DFT results

crystal; space group; system; method; remark; result; measured
cubic Co3VN; Pm-3m; +1% biaxial strain in the (001) plane; RPBE; -; net magnetic moment μ 1.0 μB per atom; -
trigonal ordered CuS0.5Se0.5; P3m1; -0.75% biaxial strain in the (0001) plane; vdW-DF2; -; density of states within about 0.4 eV of the Fermi energy 0.301 states/eV per atom; -
orthorhombic TiBaTe2H2; Pmm2; -; DFT-PBE; -; volume 20 Å³/atom; -
orthorhombic ZnHgMgTe3; C222; -; DFT-PBEsol; -; volume 32 Å³/atom; -
monoclinic Sn3Ge5Se7Te; Pm; +3.6% shear strain between [100] and [010]; rev-vdW-DF2; -; "directional harmonic mean hole mass ⟨1/mh*⟩⁻¹ 0.358 m₀; energy difference ΔE with respect to the unstrained lattice 3.964 meV/atom; tangential stress 1.379 GPa"; -
orthorhombic AlB6N7; Fmm2; -; r2SCAN+D3(BJ); -; "a-axis lattice constant 6.465 angstrom; unit cell dimension b 18.25 angstrom; lattice parameter c 4.447 angstrom; mass density 2.404 g/cm³; average nearest-neighbour interatomic distance 1.461 angstrom"; -
CaCuGeSe3; P-6; -; PET-OMat-S (machine-learned potential); without LO-TO splitting; highest-frequency Γ mode without LO–TO splitting 243 cm-1; -
monoclinic NiPtGeSi; Pm; -; PET-OMat-S (machine-learned potential); -; bulk modulus K 151 GPa; -
SrZrNi4P4; C2/m; -1.5% biaxial strain in the (100) plane, other dimensions held; DFT-PBEsol; -; "average nearest-neighbour interatomic distance 2.328 angstrom; minimum first-shell distance around Sr 2.925 angstrom; longest Sr bond length in the first coordination shell 3.034 angstrom"; -
tetragonal SnSe2; P42/mnm; -; PBE+D3; -; volume 28 Å³/atom; SnSe2 (P-3m1): volume 25.74 Å³/atom (diffraction)
Nb6AlSiC4; P-6m2; -; DFT-PBE; -; volume 13 Å³/atom; -
SnGe; P63mc; +2.4% biaxial strain in the (11-20) plane; GFN1-xTB (tight binding); -; volume 29 Å³/atom; -
monoclinic Ni3RuGeSi3; Pm; -; SevenNet-l3i5 (machine-learned potential); -; volume 13 Å³/atom; -
trigonal ReMoSTe3; P3m1; -; DFT-PBE; -; density of states within about 0.2 eV of the Fermi energy 0.528 states/eV per atom; -
orthorhombic NiGe; -; +3% biaxial strain in the (001) plane; DFT-PBEsol; -; "a-axis lattice constant 5.480 angstrom; unit cell dimension b 3.542 angstrom; lattice parameter c 5.534 angstrom; mass density 8.120 g/cm³; average nearest-neighbour interatomic distance 2.344 angstrom; minimum first-shell distance around Ni 2.344 angstrom"; NiGe (Pnma): a = 5.381, b = 3.428, c = 5.811 Å (on the paper's own axes)
tetragonal Al4Ba; I4/mmm; +1.5% uniaxial strain along [001], other dimensions held; DFT-PBEsol; -; "density of states within about 0.2 eV of the Fermi energy 0.272 states/eV per atom; energy difference ΔE with respect to the unstrained lattice 1.729 meV/atom; tension-positive uniaxial stress 1.639 GPa"; -
orthorhombic Al11NiTa4; C222; +2% biaxial strain in the (001) plane; DFT (LDA); -; "longest Al bond length in the first coordination shell 2.937 angstrom; lattice strain perpendicular to the (001) planes -0.570 %"; -
trigonal Se; P3221; +2.4% biaxial strain in the (11-20) plane; PET-OMAD-S+D3(BJ) (machine-learned potential); -; volume 23 Å³/atom; unstrained Se (P3121): volume 26.10 Å³/atom (diffraction)
tetragonal TaZrC2; P4/mmm; -; DFT-PBEsol; -; "density of states within about 0.2 eV of the Fermi energy 0.283 states/eV per atom; Fermi velocity averaged over the Fermi surface 7.520 10⁵ m/s; G_VRH 206.7 GPa; Young's modulus (Voigt–Reuss–Hill average) 500.7 GPa; elastic stiffness coefficient c11 546.9 GPa; elastic stiffness coefficient c12 199.4 GPa"; -
rock-salt InN; Fm-3m; -; DFT-PBE; without LO-TO splitting; highest-frequency Γ mode without LO–TO splitting 251 cm-1; InN (F-43m): highest zone-centre phonon 457 cm⁻¹ (film, Raman scattering)
zinc-blende AlN; -; -; DFT (LDA); -; electron effective mass m* 0.36 m₀; -
trigonal Ti3Se2Te4; P3m1; -; DFT-PBE; -; calculated energy gap 0.0 eV; -
ZrSi3C2Ge2; Cmm2; -; PET-OMAD-S (machine-learned potential); without LO-TO splitting; highest-frequency Γ mode without LO–TO splitting 765 cm-1; -
AuCu3-type YSn3; Pm-3m; -3.6% uniaxial strain along [111]; DFT-PBEsol; doubtful; density of states within about 0.2 eV of the Fermi energy 0.481 states/eV per atom; -
RbNiCl3; P63/mmc; -; DFT-PBE; -; largest local magnetic moment (spin contribution) 1.487 μB; ordered moment 1.3 μB (for Ni, extrapolated to 0 K, neutron diffraction)
tetragonal RuSnSr2O6; I4/m; -; AM05; -; net magnetic moment μ 0.2 μB per atom; -
Y4Te2Se; R-3m; -; DFT-PBE; -; volume 29 Å³/atom; -
NaFeF3; Cmcm; -; DFT-PBE; -; largest local magnetic moment (spin contribution) 3.563 μB; NaFeF3 (Pnma): ordered moment 4.25 μB (for Fe, at 2 K, by neutron diffraction, on a powder)
tetragonal ordered Ga0.5Al0.5Sb; P-4m2; +3% uniaxial strain along [110], other dimensions held; DFT-PBE; doubtful: the gap is so narrow that the bands may be crossed or inverted; calculated energy gap 0.1 eV; -
orthorhombic Fe2Rb2As2O7; Imm2; -; PBE+U; -; "a-axis lattice constant 5.708 angstrom; unit cell dimension b 9.772 angstrom; lattice parameter c 9.484 angstrom"; -
TiTe2; -; 2D sheet; MACE-MPA-0 (machine-learned potential); -; lowest Γ-point phonon frequency excluding acoustic modes (imaginary reported as negative) 86.41 cm-1; -
AlBN2; P3m1; -; DFT-PBEsol; -; electron effective mass m* 0.91 m₀; -